{"compound": "BiSb3Sc4", "space_group": "#65", "method": "HSE06", "remark": "without LO-TO splitting", "top zone-centre optical mode [cm-1]": 249}
{"compound": "Sc2ZrN3", "space_group": "Immm", "system": "-1.5% uniaxial strain along [010]", "method": "PBEsol", "remark": "without LO-TO splitting", "top zone-centre optical mode [cm-1]": 549}
{"compound": "Al2Ga2P3Sb", "space_group": "#5", "method": "GFN1-xTB (tight binding)", "remark": "without LO-TO splitting", "top zone-centre optical mode [cm-1]": 404}
{"compound": "Ru2AlGa", "space_group": "P4/mmm", "method": "HSE12", "remark": "without LO-TO splitting", "top zone-centre optical mode [cm-1]": 326}
{"compound": "α-calcium fluoride", "system": "+3.38% shear strain between [110] and [001]", "expt.": "unstrained CaF2 (fluorite, Fm-3m): highest zone-centre phonon 320 cm⁻¹ (Raman spectroscopy)", "method": "AM05", "remark": "without LO-TO splitting", "top zone-centre optical mode [cm-1]": 320}
{"compound": "rubidium hexafluorobromate", "space_group": "#166", "system": "-1.5% biaxial strain in the (10-10) plane", "expt.": "unstrained RbBrF6 (R-3): highest zone-centre phonon 564 cm⁻¹ (powder, Raman spectroscopy at room temperature)", "method": "HSE06", "remark": "without LO-TO splitting", "top zone-centre optical mode [cm-1]": 596}
{"compound": "AlInO2", "space_group": "#194", "method": "vdW-DF2", "remark": "without LO-TO splitting", "top zone-centre optical mode [cm-1]": 612}
{"compound": "AsGaIn5PSb4", "space_group": "#8", "system": "+1% uniaxial strain along [100]", "method": "PET-MAD-S 1.6 (machine-learned potential)", "remark": "without LO-TO splitting", "top zone-centre optical mode [cm-1]": 290}
{"compound": "AlN4Sc3", "space_group": "#221", "system": "-2.25% uniaxial strain along [001]", "method": "PBEsol", "remark": "without LO-TO splitting", "top zone-centre optical mode [cm-1]": 599}
{"compound": "alpha-hexacelsian (barium aluminosilicate)", "method": "MACE-MPA-0 (machine-learned potential)", "remark": "without LO-TO splitting", "top zone-centre optical mode [cm-1]": 1142}
{"compound": "S4SnSr2", "space_group": "#11", "method": "r2SCAN", "remark": "without LO-TO splitting", "top zone-centre optical mode [cm-1]": 383}
{"compound": "eta-Ti3N2", "space_group": "R-3m", "method": "PBEsol", "remark": "without LO-TO splitting", "top zone-centre optical mode [cm-1]": 567}
{"compound": "AuCu2Mg", "space_group": "#119", "method": "EAM (force field)", "remark": "without LO-TO splitting", "top zone-centre optical mode [cm-1]": 335}
{"compound": "Hf3ZrCN3", "space_group": "Pm-3m", "system": "+1.6% biaxial strain in the (110) plane", "method": "PET-OMat-S (machine-learned potential)", "remark": "without LO-TO splitting", "top zone-centre optical mode [cm-1]": 557}
{"compound": "Ga5PtZr3", "space_group": "#189", "method": "PET-OMat-S (machine-learned potential)", "remark": "without LO-TO splitting", "top zone-centre optical mode [cm-1]": 224}
{"compound": "MgZn3S4", "space_group": "P3m1", "method": "LDA", "remark": "without LO-TO splitting", "top zone-centre optical mode [cm-1]": 398}
{"compound": "Cu2InNi", "space_group": "#123", "method": "PBEsol", "remark": "without LO-TO splitting", "top zone-centre optical mode [cm-1]": 232}
{"compound": "GeLaNi", "space_group": "#109", "method": "PBEsol", "remark": "without LO-TO splitting", "top zone-centre optical mode [cm-1]": 248}
{"compound": "yttrium niobate", "space_group": "#141", "expt.": "YNbO4 (M fergusonite (monoclinic), C2/c): highest zone-centre phonon 832 cm⁻¹ (Raman-active modes only, Raman spectroscopy)", "method": "PBEsol", "remark": "without LO-TO splitting", "top zone-centre optical mode [cm-1]": 898}
{"compound": "C54 titanium disilicide", "space_group": "#70", "system": "-2.4% uniaxial strain along [100]", "method": "PBEsol", "remark": "without LO-TO splitting", "top zone-centre optical mode [cm-1]": 446}
{"compound": "AgCuHgSnTe4", "space_group": "#82", "method": "r2SCAN", "remark": "without LO-TO splitting", "top zone-centre optical mode [cm-1]": 182}
{"compound": "In2Ni3Se2 shandite", "system": "-2.25% biaxial strain in the (11-20) plane", "method": "r2SCAN", "remark": "without LO-TO splitting", "top zone-centre optical mode [cm-1]": 347}
{"compound": "ZnGeN2", "space_group": "I-42d", "expt.": "ZnGeN2 (Pna21): highest zone-centre phonon 785.9 cm⁻¹ (single crystal, polarized micro-Raman)", "method": "PBEsol", "remark": "without LO-TO splitting", "top zone-centre optical mode [cm-1]": 746}
{"compound": "titanium dioxide-II", "system": "-1.2% uniaxial strain along [010]", "expt.": "unstrained TiO2 (rutile, P42/mnm): highest zone-centre phonon 826 cm⁻¹ (B2g, highest Raman-active mode)", "method": "r2SCAN", "remark": "without LO-TO splitting", "top zone-centre optical mode [cm-1]": 825}
{"compound": "CrMo2W", "space_group": "#216", "system": "-2.25% biaxial strain in the (001) plane", "method": "MACE-MPA-0 (machine-learned potential)", "remark": "without LO-TO splitting", "top zone-centre optical mode [cm-1]": 279}
{"compound": "GaMgTiZn", "space_group": "#47", "method": "PBEsol", "remark": "without LO-TO splitting", "top zone-centre optical mode [cm-1]": 325}
{"compound": "InLa2", "space_group": "#63", "method": "PET-MAD-S 1.6 (machine-learned potential)", "remark": "doubtful: it relaxed to a cell whose proportions differ from the given one's by over 8%; without LO-TO splitting", "top zone-centre optical mode [cm-1]": 118}
{"compound": "F6SrZn2", "space_group": "#12", "method": "r2SCAN", "remark": "without LO-TO splitting", "top zone-centre optical mode [cm-1]": 468}
{"compound": "AuLaSSrTe2", "space_group": "#63", "system": "-0.8% biaxial strain in the (001) plane", "method": "r2SCAN", "remark": "without LO-TO splitting", "top zone-centre optical mode [cm-1]": 230}
{"compound": "bismuth sulfide", "space_group": "#167", "system": "+1.6% uniaxial strain along [0001]", "method": "rev-vdW-DF2", "remark": "without LO-TO splitting", "top zone-centre optical mode [cm-1]": 275}
{"compound": "TaGa2Al", "space_group": "I-4m2", "method": "HSE06", "remark": "without LO-TO splitting", "top zone-centre optical mode [cm-1]": 298}
{"compound": "In2NP", "space_group": "#156", "system": "-1.5% biaxial strain in the (0001) plane", "method": "SevenNet-0+D3(BJ) (machine-learned potential)", "remark": "without LO-TO splitting", "top zone-centre optical mode [cm-1]": 478}